Simulation summary

ordered Cu3Ta0.5Nb0.5Te4 in P-42m by DFT-HSE06 -> computed energy gap 1.59 eV
alpha-silicon nitride, (11-20) in-plane biaxial strain of +2.4%, no out-of-plane cell relaxation by HSE06@PBE -> computed energy gap 5.85 eV; vs measured: unstrained Si3N4 (P31c): optical gap 5.6 eV (powder, diffuse reflectance edge)
ordered Mg0.5Cd0.5B2C2 in P2/m by SevenNet-0 (machine-learned potential) -> minimum optical phonon frequency ω_min at the Γ point (imaginary modes negative) 21.19 cm-1
Nb2SnMoS8, sheet by GFN1-xTB (tight binding) -> computed energy gap 0.00 eV
Sn3MoS8 in R-3m, (11-20) biaxial strain, ε = -1.2% by DFT-PBE -> unit cell dimension a 7.440 angstrom, c-axis length 17.60 angstrom, density 4.144 g/cc, nearest-neighbor distance averaged over all atoms 2.511 angstrom, shortest Mo nearest-neighbour distance 2.447 angstrom, longest Mo bond length in the first coordination shell 2.452 angstrom
Ge2As2Te5 in P-3m1, (0001) biaxial strain, ε = +4.5% by rev-vdW-DF2 -> unit cell dimension a 4.337 angstrom, c-axis length 15.89 angstrom, density 5.987 g/cc, nearest-neighbor distance averaged over all atoms 2.970 angstrom, shortest Te nearest-neighbour distance 2.908 angstrom, longest Te bond length in the first coordination shell 3.078 angstrom; vs measured: unstrained Ge2As2Te5 (trigonal, P-3m1): a = 4.084, c = 17.01 Å, density 6.3 g/cm³ (X-ray density)
ZrCo2Si6 in P-3m1 by TPSS -> DOS within ~0.2 eV of EF 0.301 states/eV per atom
Ir8Nb2TaTi in R3m by PET-OMat-S (machine-learned potential) -> heat of formation -0.28 eV atom⁻¹
Sn2SSe in R-3m, -1.5% biaxial strain in the (11-20) plane, other dimensions held by DFT-PBE (remark: without LO-TO splitting) -> highest Γ-point phonon frequency 189 cm-1
Ag2PdPbO4 in I-4m2, at 4.5 GPa by DFT-PBEsol -> volume strain εV -4.223 %
ordered Hf0.5Ti0.5S2 in P-4m2 by DFT-PBEsol -> atomic volume 18.7 Å3/atom
Fe2PI in R-3m by DFT-PBE -> DOS within ~0.2 eV of EF 0.928 states/eV per atom, average vF 2.010 10⁵ m/s, near-EF spin polarization -48.12 %, max. atomic spin moment ms 0.993 Bohr magnetons
ordered Rb0.5Li0.5Te in P6_3/mmc, at 1.5 GPa by rSCAN -> atomic volume 35.3 Å3/atom
L10 NiFe in P4/mmm, +3% biaxial strain in the (100) plane, other dimensions held by DFT-PBEsol -> minimum optical phonon frequency ω_min at the Γ point (imaginary modes negative) 185.9 cm-1
Ge3SiO8 in P2/m by PW91 -> computed energy gap 1.82 eV
dicobalt germanide in P6_3/mmc, at 6 GPa by DFT-r2SCAN -> DOS within ~0.2 eV of EF 0.866 states/eV per atom
ordered CuS0.5Se0.5 in P3m1, -0.75% [0001] uniaxial strain by DFT (LDA) -> DOS within ~0.4 eV of EF 0.354 states/eV per atom
Mn2FeNi3 in Pmmm by DFT-r2SCAN -> net magnetic moment μ 1.92 μB/atom
NbTiSi4 in F222, (100) biaxial strain, ε = +0.5% by revPBE -> DOS within ~0.2 eV of EF 0.263 states/eV per atom
barium magnesium fluoride in R-3m by DFT-PBEsol -> density 4.461 g/cc, nearest-neighbor distance averaged over all atoms 2.221 angstrom, unit cell dimension a 4.081 angstrom, c-axis length 18.40 angstrom, average distance from the Mg site to its 8 nearest neighbors 2.297 angstrom; vs measured: BaMgF4 (orthorhombic, Cmc21): density 4.539 g/cm³ (293 K, X-ray density)
TlVW2O8 in Imma by PBE+U -> atomic volume 12.9 Å3/atom
ordered AlP0.5Sb0.5 in P-4m2, shear strain of +3.6% between the [110] and [001] directions by PBE+D3(BJ) -> elastic strain energy 4.552 meV atom⁻¹, shear stress τ 1.670 GPa
Y2Mg3Zn5 in Amm2 by DFT-PBEsol -> DOS within ~0.2 eV of EF 0.547 states/eV per atom
Si8CGe7 in C2 by DFT-r2SCAN -> directional harmonic mean hole mass ⟨1/mh*⟩⁻¹ 0.222 m0